ZnO in P4$_2$/mmc / DFT-PBE (remark: doubtful) / electronic DOS in a window of about ±0.4 eV centered on the Fermi energy: 0.045 states/eV per atom
α-SnO in P4/nmm, +3% biaxial strain in the (001) plane, other dimensions held / PBEsol+D3(BJ) / calculated VBM–CBM gap: 0.45 eV; vs measured: unstrained SnO (P4/nmm): band gap 0.7 eV
Na2TaNbO6 in P4/mmm / DFT-PBEsol (remark: doubtful) / directionally averaged hole effective mass (harmonic mean): 1.634 mₑ
HgMgH$_3$F in Amm2 / DFT-HSE06 / calculated minimum direct band gap: 1.717 eV
CuMn$_5$Se$_6$ in R$\bar{3}$ / DFT (LDA) (remark: not the ground state) / formation energy per atom: -0.29 eV per atom
La2O3 in P6/mmm, +2% biaxial strain in the (0001) plane / DFT-PBEsol / wavenumber of the lowest-lying optical phonon at the Brillouin zone centre (negative if imaginary): 64.40 cm^-1 / ⟨ε$_∞$⟩: 3.693 / directionally averaged long-wavelength refractive index: 1.922; vs measured: unstrained La2O3 (P-3m1): electronic permittivity 4 (refractive index squared), refractive index 1.89 (at 2000 nm)
zincblende PbSe / DFT-PBE (remark: doubtful: the cell is unstable against strain in DFT) / elastic stiffness constant C$_{11}$: 33.16 GPa / elastic stiffness constant C$_{12}$: 29.91 GPa / elastic stiffness constant C$_{44}$: -5.79 GPa
Zn$_4$PbS$_5$ in R3m / DFT-PBEsol / formation energy per atom: -0.67 eV per atom